First-principles data

When HfZrN2 (P6_3/mmc, hexagonal) is calculated with PET-OMat-S (machine-learned potential), the elastic tensor component C44 is 161.1 GPa, the Poisson's ratio from the Hill-averaged bulk and shear moduli is 0.225, the longitudinal wave speed c_L in a polycrystal is 6.591 km/s, the transverse acoustic velocity v_T in polycrystalline form is 3.925 km/s and the Debye temperature from elastic constants is 565.6 K.
When Zn6SnO8 (Fm-3m, cubic) is calculated with DFT-PBEsol, the elastic tensor component C44 is 75.97 GPa, the Poisson's ratio from the Hill-averaged bulk and shear moduli is 0.328, the longitudinal wave speed c_L in a polycrystal is 5.896 km/s, the transverse acoustic velocity v_T in polycrystalline form is 2.982 km/s and the Debye temperature from elastic constants is 452.8 K.
When K2CsOBr (P4/mmm, tetragonal) is calculated with MACE-MPA-0 (machine-learned potential), the elastic tensor component C44 is 8.97 GPa, the Poisson's ratio from the Hill-averaged bulk and shear moduli is 0.259, the longitudinal wave speed c_L in a polycrystal is 3.385 km/s, the transverse acoustic velocity v_T in polycrystalline form is 1.930 km/s and the Debye temperature from elastic constants is 198.9 K.
When TaMnFeSn (F-43m, cubic) is calculated with DFT-HSE06, the elastic tensor component C44 is 155.9 GPa, the Poisson's ratio from the Hill-averaged bulk and shear moduli is 0.234, the longitudinal wave speed c_L in a polycrystal is 5.995 km/s, the transverse acoustic velocity v_T in polycrystalline form is 3.532 km/s and the Debye temperature from elastic constants is 483.6 K.
We ran SevenNet-0+D3(BJ) (machine-learned potential) on GaBNAs (P-6m2, hexagonal) (remark: doubtful: it relaxed to a cell whose proportions differ from the given one's by over 8%) and found that its elastic tensor component C44 is 4.53 GPa and its Poisson's ratio from the Hill-averaged bulk and shear moduli is 0.343.
We ran PET-OMat-S (machine-learned potential) on Ni2CuIn (P4/mmm, tetragonal) and found that its elastic tensor component C44 is 87.66 GPa, its Poisson's ratio from the Hill-averaged bulk and shear moduli is 0.308, its longitudinal wave speed c_L in a polycrystal is 4.932 km/s, its transverse acoustic velocity v_T in polycrystalline form is 2.595 km/s and its Debye temperature from elastic constants is 364.7 K.
When CaSnO2S (P4mm, tetragonal) is calculated with MACE-MPA-0 (machine-learned potential), the elastic tensor component C44 is 24.95 GPa, the Poisson's ratio from the Hill-averaged bulk and shear moduli is 0.285, the longitudinal wave speed c_L in a polycrystal is 5.511 km/s, the transverse acoustic velocity v_T in polycrystalline form is 3.023 km/s and the Debye temperature from elastic constants is 387.1 K.
We ran MACE-MPA-0+D3(BJ) (machine-learned potential) on HfZr3S3Se5 (P3m1, trigonal) and found that its elastic tensor component C44 is 8.99 GPa and its Poisson's ratio from the Hill-averaged bulk and shear moduli is 0.241.
When IrGe (R-3m) is calculated with PET-OMAD-S (machine-learned potential), the elastic tensor component C44 is 60.46 GPa, the Poisson's ratio from the Hill-averaged bulk and shear moduli is 0.438, the longitudinal wave speed c_L in a polycrystal is 3.999 km/s, the transverse acoustic velocity v_T in polycrystalline form is 1.327 km/s and the Debye temperature from elastic constants is 176.3 K. In the lab, IrGe (orthorhombic MnP-type, Pnma) shows a Debye temperature of 158 K (ceramic, calorimetric, low-temperature specific heat fit below 6 K).
We ran DFT-PBEsol on TaHfMoP3 (R3, rhombohedral) and found that its elastic tensor component C44 is 195.7 GPa, its Poisson's ratio from the Hill-averaged bulk and shear moduli is 0.232, its longitudinal wave speed c_L in a polycrystal is 6.150 km/s, its transverse acoustic velocity v_T in polycrystalline form is 3.632 km/s and its Debye temperature from elastic constants is 479.4 K.
When MgIr2Sn2 (P-3m1, trigonal) is calculated with PET-OMat-S (machine-learned potential), the elastic tensor component C44 is 50.44 GPa, the Poisson's ratio from the Hill-averaged bulk and shear moduli is 0.310, the longitudinal wave speed c_L in a polycrystal is 4.094 km/s, the transverse acoustic velocity v_T in polycrystalline form is 2.148 km/s and the Debye temperature from elastic constants is 266.5 K.
When LaZnGa (P4/nmm, tetragonal) is calculated with PET-OMAD-S (machine-learned potential), the elastic tensor component C44 is 12.20 GPa, the Poisson's ratio from the Hill-averaged bulk and shear moduli is 0.319, the longitudinal wave speed c_L in a polycrystal is 3.763 km/s, the transverse acoustic velocity v_T in polycrystalline form is 1.940 km/s and the Debye temperature from elastic constants is 230.6 K.